Simulation summary

[r²SCAN] C15 Ir2Th: energy of formation = -0.86 eV/atom; vs experiment: formation enthalpy -234 kJ/mol (give or take 0.035, by high-temperature direct synthesis calorimetry)
[r²SCAN] B2 ScRh (Pm-3m): energy of formation = -1.07 eV/atom; vs experiment: formation enthalpy -189 kJ/mol
[r2SCAN+rVV10] hexagonal Bi2Ti3CsSb3 (P6_3/mmc, No. 194): energy of formation = -0.49 eV/atom
[r²SCAN] monoclinic Pd6B (C2/c, No. 15): energy of formation = -0.20 eV/atom
[r²SCAN] tetragonal PtTiH (P4/nmm, No. 129): energy of formation = -0.69 eV/atom
[r2SCAN+rVV10] cubic MgBa2SeO6 (Fm-3m, No. 225): energy of formation = -2.33 eV/atom
[r²SCAN] CsGaH2 (Pnma): energy of formation = -0.33 eV/atom
[r²SCAN] ThFe2Ge2 (I4/mmm): energy of formation = -0.42 eV/atom
[rev-vdW-DF2] LiScO2 (I41/amd): energy of formation = -3.18 eV/atom
[r²SCAN] orthorhombic Sn2CuMn4Sb2 (Pmm2, No. 25): energy of formation = -0.09 eV/atom
[r²SCAN] Sr2Ca9O11 (C2/m): energy of formation = -3.15 eV/atom
[r2SCAN+rVV10] monoclinic BiCa2I (C2/c, No. 15): energy of formation = -1.37 eV/atom
[BEEF-vdW] monoclinic Ni2ThTb2 (C2/m, No. 12): energy of formation = -0.36 eV/atom
[r²SCAN] trigonal Be2SrN2 (P-3m1, No. 164): energy of formation = -0.94 eV/atom
[r²SCAN] ScNiAs (Pnma): energy of formation = -1.09 eV/atom
[r²SCAN] orthorhombic AlNaK4S4 (I222, No. 23): energy of formation = -1.43 eV/atom
[r²SCAN] tetragonal Ir2CsP2 (I4/mmm, No. 139): energy of formation = -0.77 eV/atom
[optB86b-vdW] Y2CI2 (R-3m): energy of formation = -1.08 eV/atom
[r²SCAN] tetragonal ZrMgSc2Sb4 (I4/mmm, No. 139): energy of formation = -0.82 eV/atom
[r²SCAN] triclinic Na2Zn(SeO4)2·2H2O (P-1, No. 2): energy of formation = -1.23 eV/atom
[PBE] hexagonal platinum monoboride (P6_3/mmc, No. 194): energy of formation = 0.07 eV/atom
[r²SCAN] Y3Nb2Si3 (P63/mcm): energy of formation = -0.66 eV/atom
[r2SCAN+rVV10] orthorhombic Pt2ZrSr (Pmmn, No. 59), spin polarization neglected: energy of formation = -0.91 eV/atom
[r²SCAN] tetragonal Pt2Y2Gd3Sb (I-42m, No. 121): energy of formation = -1.06 eV/atom